Calculated properties

We ran DFT-PBEsol on CuPd5P2As2 (Fmm2) (ε_biax = -1.2% in the (010) plane) and found that its lattice parameter a is 7.591 Å, its b-axis length is 8.359 Å, its c is 10.86 Å, its mass per unit volume is 7.782 g/cm3, its average nearest-neighbor distance is 2.358 Å and its minimum first-shell coordination distance d_min of Cu is 2.346 Å.

We ran DFT-PBEsol on NbWO5 (Amm2) (ε_biax = +2.4% in the (001) plane) and found that its lattice parameter a is 3.917 Å, its b-axis length is 3.898 Å, its c is 12.70 Å, its mass per unit volume is 6.109 g/cm3, its average nearest-neighbor distance is 1.933 Å and its minimum first-shell coordination distance d_min of Nb is 1.898 Å.

We ran PBE+D3(BJ) on FePSe3 (R-3) (remark: doubtful) and found that its lattice parameter a is 6.160 Å, its c is 17.05 Å, its mass per unit volume is 5.757 g/cm3, its average nearest-neighbor distance is 2.310 Å, its minimum first-shell coordination distance d_min of Fe is 2.381 Å and its d_max from Fe to its first coordination shell is 2.396 Å.

When CdSn2ZnO4 (Imm2) (at 6 GPa) is calculated with r2SCAN+D3(BJ), the lattice parameter a is 5.355 Å, the b-axis length is 5.546 Å, the c is 7.817 Å, the mass per unit volume is 6.856 g/cm3, the average nearest-neighbor distance is 2.071 Å and the minimum first-shell coordination distance d_min of Zn is 2.003 Å.

We ran DFT (r2SCAN) on In2TeSe (P4/mmm) (at 1.5 GPa) and found that its lattice parameter a is 3.674 Å, its c is 7.524 Å, its mass per unit volume is 7.132 g/cm3, its average nearest-neighbor distance is 3.169 Å, its minimum first-shell coordination distance d_min of In is 3.130 Å and its d_max from In to its first coordination shell is 3.674 Å.

When SiO2 (Cc) (-3.6% uniaxial strain along [010]) is calculated with DFT (r2SCAN), the lattice parameter a is 5.099 Å, the b-axis length is 8.299 Å, the c is 8.175 Å, the mass per unit volume is 2.311 g/cm3, the average nearest-neighbor distance is 1.607 Å and the minimum first-shell coordination distance d_min of Si is 1.601 Å. In experiments on SiO2 (Cc), a = 18.49, b = 4.991 Å (single crystal, single-crystal X-ray diffraction, on the paper's own axes). In experiments on unstrained SiO2 (low tridymite (monoclinic), Cc), the density is 2.27 g/cm³ (293 K).

When Ge2SiC (P-4m2) (-1% biaxial strain in the (001) plane) is calculated with DFT-PBEsol, the lattice parameter a is 3.529 Å, the c is 5.199 Å, the mass per unit volume is 4.753 g/cm3, the average nearest-neighbor distance is 2.136 Å, the minimum first-shell coordination distance d_min of Si is 2.324 Å and the d_max from Si to its first coordination shell is 2.324 Å.

We ran DFT-PBEsol on PdNiGe2 (Pmc21) (-1.5% [010] uniaxial strain) and found that its lattice parameter a is 3.496 Å, its b-axis length is 5.919 Å, its c is 5.562 Å, its mass per unit volume is 8.958 g/cm3, its average nearest-neighbor distance is 2.390 Å and its minimum first-shell coordination distance d_min of Ge is 2.364 Å.